Calculated properties

Within r²SCAN, Li₈Sb [P-3m1] is found to have an energy of formation of -0.31 eV/atom. The (10-10) face of wurtzite GaSb [P6₃mc] was studied in r²SCAN, where its ionization energy equals 4.64 eV. When GaSb (F-43m) is measured, the ionisation energy is 4.91 eV. CaZn2Sb2 [P-3m1] was studied in HSE06, where its calculated least direct gap equals 0.51 eV. As measured, it has a band gap of 0.26 eV (polycrystal, thermal gap from the Seebeck maximum). The (111) face of FeBe₂Si [F-43m] was studied in r²SCAN, where its surface energy equals 1.18 J/m2. Within r²SCAN, Pb₆SiO₈ [P31c] is found to have an energy of formation of -1.61 eV/atom. BaSi₇P₁₀ [P1] was studied in r²SCAN, averaged at 300 K, over all directions, where its mean hole mass equals 1.35 mₑ. Within r²SCAN, the (11-20) face of SrPbHg₆Ti₈O₂₄ [R-3] is found to have a surface energy of 0.96 J/m2. LuHgF₅ [P6₃/m] was studied in PBE0, where its net moment equals 0.00 μB/atom. Within r²SCAN+U, CuNb₂O₆ [I222] is found to have a volume of 11.9 Å³/atom. When CuNb2O6 (Pbcn) is measured, the volume is 11.26 Å³/atom (diffraction). Rb₂As₃ [Fmmm] was studied in HSE06, where its calculated band gap equals 0.94 eV. DyThNi4 [Pmmm] was studied in r²SCAN, where its density equals 9.97 g/cm³, its energy above competing phases equals 49 meV/atom and its states at Fermi level equals 0.87 per eV per atom. The (112) face of Li₂PdSi [P4₂/mmc] was studied in r²SCAN, where its work function equals 3.32 eV. Within r²SCAN, HoCo₂B₂ [I4/mmm] is found to have an energy of formation of -0.55 eV/atom. CsCu2Au3 [P6/mmm] (spin-orbit: if heavy) was studied in Eliashberg theory (on r²SCAN's linear response, with PBEsol's spin-orbit correction), where its superconducting temperature by isotropic Eliashberg theory equals 0.0 K, its superconducting temperature by anisotropic Eliashberg theory in r2SCAN, with any correction for spin-orbit coupling equals 0.0 K, its electron-phonon coupling λ equals 0.30, its logarithmic mean energy of the phonons that couple in r2SCAN, with any correction for spin-orbit coupling equals 6.2 meV, its Sommerfeld coefficient γ in r2SCAN, with any correction for spin-orbit coupling equals 3.68 mJ/(mol K²) and its product of λ and the phonons' mean square energy in r2SCAN, with any correction for spin-orbit coupling equals 27 meV². Within HSE06, AuGaTe2 [I-42d] is found to have a net moment of 0.00 μB/atom. MgSc7S8 [Fm-3m] was studied in r²SCAN, where its net moment equals 0.00 μB/atom. Within r²SCAN+rVV10, the (211) surface of Sc2BiTe [Pbcm] is found to have a work function of 2.91 eV. NaLiBa₂B₂S₆ [P2₁/c] was studied in HSE06, where its calculated least direct gap equals 3.88 eV, its density equals 2.94 g/cm³ and its energy above competing phases equals 20 meV/atom. Within HSE06, NaLa2BiTeSe [P-3m1] is found to have a calculated least direct gap of 1.34 eV. Within HSE06, Mg₂SeS [P-4m2] (temperature: 300) is found to have a lattice thermal conductivity along c at 300 K by the Boltzmann equation in HSE06 of 16.54 W/(m K). Pb₂Ce₂N₂Se₃ [R-3m] (temperature: 600, bands: hse06, carriers: electrons, doping: 19) was studied in strained cells' levels (r²SCAN, without spin-orbit coupling), where its electrons' deformation potential equals 1.7 eV. Within vdW-DF3-opt2, 3R-NbS2 [R3m] is found to have a net moment of 0.00 μB/atom. Within r²SCAN+rVV10, Si₃C₂ [I4₁/amd] is found to have a net moment of 0.00 μB/atom. LiDy₄MgHfTaO₁₂ [P-1] was studied in HSE06 (remark: 4f levels left out), where its calculated band gap equals 5.66 eV.